Computed values

Within DFT-LDA, monoclinic benzene (C6H6) (under 4 GPa) is found to have an average volume per atom of 7.0 Å^3/atom. Experiment gives C6H6 (P21/c) at ambient pressure a volume of 8.37 Å³/atom (120 K, diffraction).

Within AM05, SrAu4Sn (F-43m) is found to have an average volume per atom of 21.1 Å^3/atom.

C10H12N2O8S2 (P-1) ((001) biaxial strain, ε = +1%) was studied in rVV10, where its average volume per atom equals 10.4 Å^3/atom. Measurements on unstrained C10H12N2O8S2 (P-1) find a volume of 10.53 Å³/atom (diffraction).

Within GGA-PBEsol, Os2Co3Ge (P-3m1) is found to have an average volume per atom of 12.1 Å^3/atom.

Co4Al3Ge (P4/mmm) (at 10 GPa) was studied in SevenNet-0 (machine-learned potential), where its average volume per atom equals 11.3 Å^3/atom.

WOS (P4/nmm) was studied in PBEsol+U, where its average volume per atom equals 13.8 Å^3/atom.

Sn2ZrS4Te2 (P-3m1) (-2.25% uniaxial strain along [11-20]) was studied in rev-vdW-DF2, where its average volume per atom equals 25.5 Å^3/atom.

Within r²SCAN, Nb4W2Si3Ge (Immm) is found to have an average volume per atom of 15.5 Å^3/atom.

Ti4N3 (I4/mmm) (under 7.5 GPa) was studied in GGA-PBEsol, where its average volume per atom equals 10.3 Å^3/atom.

Ba2AlSnAs (P21/m) was studied in GGA-PBEsol, where its average volume per atom equals 34.8 Å^3/atom.

TeAs2 (P-3m1) (under 1.5 GPa) was studied in SCAN+rVV10, where its average volume per atom equals 23.3 Å^3/atom.

MnFe3Al2 (Cmmm) (under 6 GPa) was studied in GGA-PBEsol, where its average volume per atom equals 10.9 Å^3/atom.